{"compound": "Al8P7N", "space_group": "R3m", "method": "MACE-MPA-0 (machine-learned potential)", "remark": "without LO-TO splitting", "highest phonon wavenumber at q = 0 (without LO–TO splitting) [cm⁻¹]": 674}
{"compound": "TiWAl2", "space_group": "Pmmm", "system": "+6.75% shear strain between [001] and [010]", "method": "PBE", "near-Fermi-level density of states (DOS, window half-width ≈ 0.2 eV) [states/eV per atom]": 0.528, "average Fermi velocity [10⁵ m/s]": 4.117}
{"compound": "Cs2LiBiBr6", "space_group": "Fm-3m", "system": "+1% uniaxial strain along [111]", "method": "PBEsol", "cell parameter a [Å]": 11.07, "crystal density [g/cm³]": 4.705, "average distance from each atom to its closest neighbor [Å]": 2.954, "minimum first-shell distance around Cs [Å]": 3.898, "longest Cs–neighbour distance in the first coordination sphere [Å]": 3.935, "mean strain normal to the load axis [%]": -0.280}
{"compound": "VSnS3Se", "space_group": "P21/m", "system": "+0.75% uniaxial strain along [001]", "method": "PBE+D3(BJ)", "near-Fermi-level density of states (DOS, window half-width ≈ 0.4 eV) [states/eV per atom]": 0.569, "spin polarization near EF [%]": 47.23, "maximum local spin moment [μB]": 0.829, "strain energy Es [meV per atom]": 0.108, "longitudinal stress in uniaxial tension (+) or compression (−) [GPa]": 0.189}
{"compound": "ZrPdS4", "space_group": "P2/m", "method": "rev-vdW-DF2", "remark": "doubtful: the gap is so narrow that the bands may be crossed or inverted", "theoretical band gap Eg [eV]": 0.1}
{"compound": "Cu2FeSiTe4", "space_group": "Fmm2", "system": "+0.8% biaxial strain in the (001) plane", "method": "PBE+U", "magnetic moment per atom [Bohr magnetons per atom]": 0.0}
{"compound": "TiO2", "space_group": "P42/nmc", "method": "GW (G0W0 from PBE)", "theoretical band gap Eg [eV]": 3.8, "experiment": "TiO2 (TiO2(B)): band gap 3.0 eV (n-type)"}
{"compound": "Na2GeO3", "space_group": "Cmc21", "system": "+0.75% biaxial strain in the (001) plane", "method": "PBEsol", "harmonic average of the effective mass of holes over crystal directions [m0]": 3.294, "strain energy Es [meV per atom]": 0.540, "avg. in-plane stress (+ = tension) [GPa]": 0.878}
{"compound": "cubic LaAlO3", "system": "+3% uniaxial strain along [110]", "method": "PBE", "cell volume per atom [Å^3/atom]": 11, "experiment": "unstrained LaAlO3 (Pm-3m): volume 11.08 Å³/atom (diffraction)"}
{"compound": "Au6InSn", "space_group": "Pmm2", "system": "on the lattice of Cu6InSn", "method": "revPBE", "theoretical band gap Eg [eV]": 0.0}
{"compound": "Ti2Si3C5", "space_group": "R3m", "system": "+2.4% biaxial strain in the (0001) plane", "method": "PET-OMat-S (machine-learned potential)", "cell volume per atom [Å^3/atom]": 12}
{"compound": "W2Rh2C", "space_group": "R-3m", "system": "-0.75% biaxial strain in the (0001) plane", "method": "PBEsol", "cell parameter a [Å]": 2.821, "c-axis lattice parameter [Å]": 27.69, "crystal density [g/cm³]": 15.28, "average distance from each atom to its closest neighbor [Å]": 2.340, "minimum first-shell distance around C [Å]": 2.124, "longest C–neighbour distance in the first coordination sphere [Å]": 2.124}
{"compound": "Cu3Au-type Pt3Ni", "method": "PBE", "remark": "not the ground state", "formation enthalpy [eV/atom]": -0.1}
{"compound": "TaAgCo2", "space_group": "P4/mmm", "method": "SevenNet-0 (machine-learned potential)", "cell volume per atom [Å^3/atom]": 14}
{"compound": "ZrSiO4", "space_group": "Pmma", "method": "PBE", "cell volume per atom [Å^3/atom]": 23, "experiment": "ZrSiO4 (I41/amd): volume 10.88 Å³/atom (diffraction)"}
{"compound": "Ag2CuIn", "space_group": "P3m1", "system": "+0.75% biaxial strain in the (0001) plane", "method": "PBEsol", "cell volume per atom [Å^3/atom]": 17}
{"compound": "TiBiFe2O6", "space_group": "R3", "method": "PBE", "magnetic moment per atom [Bohr magnetons per atom]": 0.0}
{"compound": "wurtzite HgTe", "method": "PBEsol", "crystal density [g/cm³]": 7.834, "average distance from each atom to its closest neighbor [Å]": 2.825, "cell parameter a [Å]": 4.609, "c-axis lattice parameter [Å]": 7.562, "average of the 4 shortest interatomic distances from the Hg site [Å]": 2.827, "experiment": "HgTe (coloradoite, F-43m): density 8.09 g/cm³ (calculated from X-ray cell)"}
{"compound": "ErGa2", "space_group": "P6/mmm", "method": "r²SCAN", "remark": "doubtful: it relaxed to a cell whose proportions differ from the given one's by over 8%", "magnetic moment per atom [Bohr magnetons per atom]": 0.9}
{"compound": "Zn3SeTe2", "space_group": "P3m1", "method": "LDA", "theoretical band gap Eg [eV]": 0.3}
{"compound": "PdAuPb4", "space_group": "I422", "system": "-1.2% biaxial strain in the (001) plane", "method": "EAM (force field)", "remark": "doubtful: it relaxed to a cell whose proportions differ from the given one's by over 8%", "strain energy Es [meV per atom]": 1.353, "avg. in-plane stress (+ = tension) [GPa]": -0.700}
{"compound": "K2TaSbO6", "space_group": "P4/mmm", "method": "revTPSS", "average electron effective mass [m0]": 0.24}
{"compound": "HgZnSbI", "space_group": "P3m1", "system": "on the lattice of HgZnAsI", "method": "PBE", "near-Fermi-level density of states (DOS, window half-width ≈ 0.2 eV) [states/eV per atom]": 0.121}
{"compound": "Co3GaN", "space_group": "Pm-3m", "method": "PBEsol", "crystal density [g/cm³]": 8.571, "average distance from each atom to its closest neighbor [Å]": 2.001, "cell parameter a [Å]": 3.696, "average of the 2 shortest interatomic distances from the Co site [Å]": 1.848}
{"compound": "CaAu2Se4", "space_group": "I41/a", "method": "PBEsol", "remark": "doubtful: the gap is so narrow that the bands may be inverted", "average electron effective mass [m0]": 0.49}
{"compound": "3R-MoS2", "space_group": "R3m", "system": "-0.5% biaxial strain in the (0001) plane", "method": "PBE+D3(BJ)", "cell parameter a [Å]": 3.136, "c-axis lattice parameter [Å]": 18.01, "crystal density [g/cm³]": 5.199, "average distance from each atom to its closest neighbor [Å]": 2.395, "minimum first-shell distance around S [Å]": 2.395, "longest S–neighbour distance in the first coordination sphere [Å]": 2.396, "experiment": "unstrained MoS2 (3-layer polytype, R3m): a = 3.17, c = 18.38 Å; unstrained MoS2 (3R, R3m): density 5.0098 g/cm³ (single crystal)"}
{"compound": "ordered Ge1.5Si1.5N4", "space_group": "Pm", "system": "-0.5% uniaxial strain along [001]", "method": "PBEsol+D3(BJ)", "theoretical band gap Eg [eV]": 3.1}
{"compound": "Li4MnCo3O8", "space_group": "R-3m", "system": "-3% biaxial strain in the (0001) plane", "method": "optB88-vdW", "magnetic moment per atom [Bohr magnetons per atom]": 0.1}
{"compound": "Bi2SSeTe", "space_group": "R3m", "method": "optB88-vdW", "formation enthalpy [eV/atom]": -0.4}
{"compound": "GeSi5", "space_group": "I-4m2", "system": "at 2 GPa", "method": "PBEsol+SOC", "theoretical band gap Eg [eV]": 0.4}
{"compound": "ordered Si0.5Ge0.25Sn0.25", "space_group": "P3m1", "system": "-1.5% biaxial strain in the (0001) plane", "method": "rVV10", "cell volume per atom [Å^3/atom]": 24}
{"compound": "Fe8Co7Ni", "space_group": "P4/mmm", "system": "+1% biaxial strain in the (001) plane", "method": "MEAM (force field)", "strain energy Es [meV per atom]": 0.965, "avg. in-plane stress (+ = tension) [GPa]": 1.361}